Computed values

When cubic CGeO4 in F-43m is calculated with PBE0, the calculated minimum vertical band gap is 5.732 eV.

When trigonal Te (under uniaxial strain of -0.75% in the [11-20] direction) is calculated with DFT-LDA, the atomic volume is 32 Å³/atom. Measurements on unstrained Te (P3121) find a volume of 34.00 Å³/atom (diffraction).

When tetragonal HfO2 in P42/mnm (keeping the TiO2 lattice) is calculated with DFT (PBEsol), the calculated E_gap is 4.2 eV. When HfO2 (phase not stated) is measured, the band gap is 6.0 eV (gate oxide).

We ran rigid-ion Morse (force field) on tetragonal GeO4Si in P-421m and found that its polycrystalline shear modulus in the Voigt-Reuss-Hill approximation is 157.4 GPa, its Young's modulus (Voigt–Reuss–Hill average) is 399.7 GPa, its second-order elastic constant C11 is 447.1 GPa, its second-order elastic constant C12 is 158.7 GPa, its second-order elastic constant C13 is 210.0 GPa and its second-order elastic constant C33 is 597.2 GPa.

We ran GLLB-SC on orthorhombic KNa2S3 in Amm2 (remark: doubtful) and found that its electron effective mass is 0.53 m0.

We ran r2SCAN+rVV10 on B2 HfRu in Pm-3m and found that its bulk modulus B is 216 GPa.

We ran DFT (PBEsol) on tetragonal O9Pb3Ti2Zr in P4mm (biaxial ε_∥ = +2%, (001) plane) and found that its a-axis lattice constant is 4.032 Å, its length of lattice vector c is 12.23 Å, its mass density is 7.957 g/cm3, its ⟨d_NN⟩ is 2.062 Å, its d_min(Zr–first shell) is 1.980 Å and its longest center-to-vertex distance in the Zr coordination polyhedron is 2.060 Å.

When Mn3Co4Ni in Amm2 is calculated with rSCAN (remark: doubtful: it includes the strain energy of another functional's geometry), the enthalpy of formation is 0.4 eV atom⁻¹.

When YAl2 in Fd-3m is calculated with r2SCAN+SOC, the atomic volume is 20 Å³/atom.

When a two-dimensional crystal of NiSe (under an in-plane biaxial strain of +2%) is calculated with DFT (PBE), the ⟨d_NN⟩ is 2.345 Å, the out-of-plane distance between the outermost atoms is 2.490 Å, the d_min(Ni–first shell) is 2.345 Å and the longest center-to-vertex distance in the Ni coordination polyhedron is 2.345 Å.

When orthorhombic Ga2O5Si in Pnnm (biaxial ε_∥ = +1%, (010) plane) is calculated with SevenNet-l3i5+D3(BJ) (machine-learned potential), the strain energy E_s is 1.734 meV atom⁻¹ and the mean in-plane stress (negative in compression) is 2.311 GPa.

When monoclinic Ge5N8Si in Pm (under biaxial strain of +1.6% in the (001) plane, other dimensions fixed) is calculated with DFT (r2SCAN), the calculated E_gap is 2.7 eV.